How well do first-principles methods describe KNi(N2HS2)(CN)2 (P21/c)?

Volume
- calculated, r²SCAN+rVV10: 16.92 Å³/atom
- lab: 18.15 Å³/atom (diffraction)